Simulation summary

Calculations on Cd3MgS4 (P3m1) with HISS (remark: without LO-TO splitting) yield an ω_max(Γ) of 371 cm^-1.
Calculations on Lu3SeS2 (P-3m1) with PBEsol (remark: without LO-TO splitting) yield an ω_max(Γ) of 304 cm^-1.
With PBEsol, we obtain for Zn6Au2CuNb3 (Cmmm) (-3.6% strain along [010], no Poisson relaxation) (remark: without LO-TO splitting) an ω_max(Γ) of 254 cm^-1.
As measured, BN (hexagonal, P63/mmc) has a highest zone-centre phonon of 1370 cm⁻¹ (Lorentz oscillator parameters from literature infrared data). With PET-OMat-S (machine-learned potential), we obtain for w-BN (P63mc) (remark: without LO-TO splitting) an ω_max(Γ) of 1113 cm^-1.
Calculations on In2SiBi2 (C2/m) with PBEsol (remark: without LO-TO splitting) yield an ω_max(Γ) of 198 cm^-1.
Calculations on Mo4Ti3 (R3m) with MACE-MPA-0 (machine-learned potential) (remark: without LO-TO splitting) yield an ω_max(Γ) of 256 cm^-1.
Calculations on NiAlP (P63/mmc) with PBEsol (remark: without LO-TO splitting) yield an ω_max(Γ) of 432 cm^-1.
With PBEsol, we obtain for SrZrP2O8 (C2/m) (on the lattice of SrZrAs2O8) (remark: without LO-TO splitting) an ω_max(Γ) of 1150 cm^-1.
With HSE06, we obtain for Sn2Si2CGe3 (Amm2) ([001] axis strained uniaxially by -3%) (remark: without LO-TO splitting) an ω_max(Γ) of 554 cm^-1.
Experiment gives Ag2O (Pn-3m) a highest zone-centre phonon of 540 cm⁻¹ (powder, 300 K, far-infrared absorption). Calculations on Ag2O (Fm-3m) with optB88-vdW (remark: without LO-TO splitting) yield an ω_max(Γ) of 107 cm^-1.
Calculations on AtCl3 (Cmc21) (+5.4% shear strain between [100] and [001]) with PET-MAD-S 1.6+D3(BJ) (machine-learned potential) (remark: doubtful: it relaxed to a cell whose proportions differ from the given one's by over 8%; without LO-TO splitting) yield an ω_max(Γ) of 304 cm^-1.
Calculations on LaZnPO (R-3m) with PBEsol (remark: without LO-TO splitting) yield an ω_max(Γ) of 412 cm^-1.